First-principles data

GW (G0W0@r2SCAN) gives a sheet of Mo1 S4 Te2 W2 a theoretical largest gap near EF of 2.229 eV and a theoretical electronic gap between occupied and empty levels of 2.229 eV.
HSE06 predicts that the (010) surface of BiInSe3 in Pnma (4.1 Å film) has a theoretical Eg of 2.4 eV. In the lab, BiInSe3 (alloy, R-3m) shows a band gap of 0.85 eV (film, optical).
r2SCAN gives a neutral native Ge interstitial (Ge(i)) in Ca2 Fe1 Ge3 Ir4 in P-4m2, no. 115 (30 atoms per supercell) (remark: not the ground state) a density of electronic states g(E) within roughly 0.4 eV on either side of the Fermi level of 0.436 states/eV per atom, a near-EF spin polarization of -14.25 %, a total spin moment ms of the cell of 9.295 μ_B and a maximum atom-resolved spin moment of 3.224 μ_B.
HSEsol predicts that a (010) slab of Al2 Ni2 Ru3 Ti3 in Amm2, no. 38 (film thickness 4.1 Å) has a vacuum work function of 4.4 eV.
vdW-DF-cx gives Mg7 Sb1 in P-6m2, no. 187 (remark: doubtful) a density of electronic states g(E) within roughly 0.4 eV on either side of the Fermi level of 0.430 states/eV per atom.
r2SCAN gives the (101) surface of Zr2Ir in I4/mcm (6.4 Å film) a specific surface energy of 1.9 J m⁻².
PBEsol predicts that a Cu-for-Hg substitution (Cu(Hg)) in Cd1 Hg1 S2 in R3m, no. 160 (substituted fraction x = 1/7) has a ΔE_sub of 0.4 eV.
HSE06 predicts that a Si-for-P substitution (Si(P)) (next to 4 Ga) in Ga2 In1 P2 Sb1 in Imm2, no. 44 (substituted fraction x = 1/10) has a theoretical largest gap near EF of 0.595 eV and a theoretical electronic gap between occupied and empty levels of 0.000 eV.